formula; space group; case; functional; result; experiment
As2Se3; C2/m; -; PBE+D3(BJ); "lattice constant a 13.25 Å; lattice constant b 3.747 Å; lattice constant c 9.280 Å; density 5.607 g/cm³; mean distance to the nearest neighbour 2.533 Å; β of the conventional cell 95.99 °"; "a = 13.37, b = 3.73, c = 9.31 Å (powder, diffraction, on the paper's own axes); As2Se3 (amorphous): density 4.62 g/cm³ (290 K)"
Pd2Ni6GeSi7; Pm, monoclinic; -; DFT (PBEsol); "lattice constant a 7.741 Å; lattice constant b 3.384 Å; lattice constant c 7.783 Å; density 6.819 g/cm³; mean distance to the nearest neighbour 2.305 Å; β of the conventional cell 94.91 °"; -
InGaAl2S5O; P1; +3% biaxial strain in the (001) plane; DFT (PBEsol); "lattice constant a 7.524 Å; lattice constant b 7.990 Å; lattice constant c 7.846 Å; density 3.520 g/cm³; mean distance to the nearest neighbour 2.167 Å; shortest distance from In to its first shell of neighbours 2.087 Å"; -
wurtzite magnesium telluride; P63mc, hexagonal; under biaxial strain of +2.4% in the (0001) plane; DFT (PBEsol); "lattice constant a 4.672 Å; lattice constant c 7.244 Å; density 3.685 g/cm³; mean distance to the nearest neighbour 2.801 Å; shortest distance from Mg to its first shell of neighbours 2.801 Å; longest distance from Mg to its first shell of neighbours 2.819 Å"; "unstrained MgTe (P63mc): a = 4.54, c = 7.395 Å; unstrained MgTe (hexagonal, P63mc): density 3.86 g/cm³"
Ti2TaVGe2Si6; C2, monoclinic; -; DFT (PBEsol); "lattice constant a 8.554 Å; lattice constant b 8.232 Å; lattice constant c 4.766 Å; density 6.347 g/cm³; mean distance to the nearest neighbour 2.522 Å; β of the conventional cell 90.06 °"; -
Nd3Co2Ge3; Cmcm; -; DFT (PBE); "lattice constant a 4.249 Å; lattice constant b 11.00 Å; lattice constant c 14.31 Å"; -
Sn5S3Te2; I4/mmm, tetragonal; -; DFT-LDA; "lattice constant a 4.211 Å; lattice constant c 29.49 Å; density 6.001 g/cm³; mean distance to the nearest neighbour 2.834 Å"; -
Co3Al; P-3m1, trigonal; uniaxial [11-20] strain of -3%; DFT (PBE); "lattice constant a 2.596 Å; lattice constant c 7.973 Å; density 7.430 g/cm³; mean distance to the nearest neighbour 2.468 Å; shortest distance from Al to its first shell of neighbours 2.507 Å; longest distance from Al to its first shell of neighbours 2.596 Å"; -
Pb2TiSnO6; I4/m, tetragonal; at p = 8 GPa; DFT (PBEsol); "lattice constant a 5.532 Å; lattice constant c 7.983 Å; density 9.202 g/cm³; mean distance to the nearest neighbour 2.075 Å; mean distance from the Ti site to its 6 nearest neighbours 1.938 Å"; -
Li2ClF; P4/mmm, tetragonal; -; r2SCAN meta-GGA; "lattice constant a 3.343 Å; lattice constant c 4.600 Å; density 2.206 g/cm³; mean distance to the nearest neighbour 2.300 Å"; -
VAlO3; R-3, rhombohedral; under biaxial strain of -1.5% in the (0001) plane; DFT (PBEsol); "lattice constant a 4.770 Å; lattice constant c 13.80 Å; density 4.613 g/cm³; mean distance to the nearest neighbour 1.869 Å; shortest distance from V to its first shell of neighbours 1.969 Å; longest distance from V to its first shell of neighbours 2.034 Å"; -
Zr3TiN4; P4/mmm, tetragonal; under biaxial strain of +1.5% in the (001) plane; DFT (PBE); "lattice constant a 3.252 Å; lattice constant c 8.967 Å; density 6.612 g/cm³; mean distance to the nearest neighbour 2.204 Å; shortest distance from N to its first shell of neighbours 2.170 Å; longest distance from N to its first shell of neighbours 2.314 Å"; -
Sr2HfTiO6; P4mm, tetragonal; under biaxial strain of +4.5% in the (001) plane; DFT (PBEsol); "lattice constant a 5.878 Å; lattice constant c 3.983 Å; density 6.005 g/cm³; mean distance to the nearest neighbour 2.120 Å; shortest distance from Sr to its first shell of neighbours 2.751 Å; longest distance from Sr to its first shell of neighbours 3.013 Å"; -
MnMoN2; P-6m2, hexagonal; at p = 6 GPa; DFT (PBEsol); "lattice constant a 2.799 Å; lattice constant c 10.45 Å; density 8.380 g/cm³; mean distance to the nearest neighbour 2.055 Å; shortest distance from N to its first shell of neighbours 2.025 Å; longest distance from N to its first shell of neighbours 2.124 Å"; -
Pb3ZnTaP4; P-43m, cubic; at p = 8 GPa; DFT (PBEsol); "lattice constant a 5.992 Å; density 7.655 g/cm³; mean distance to the nearest neighbour 2.503 Å; mean distance from the Zn site to its 10 nearest neighbours 2.951 Å"; -
Sc2GaAlO6; P-6m2, hexagonal; -; DFT (PBEsol); "lattice constant a 3.254 Å; lattice constant c 11.61 Å; density 4.408 g/cm³; mean distance to the nearest neighbour 1.939 Å; shortest distance from Ga to its first shell of neighbours 1.879 Å; longest distance from Ga to its first shell of neighbours 1.966 Å"; -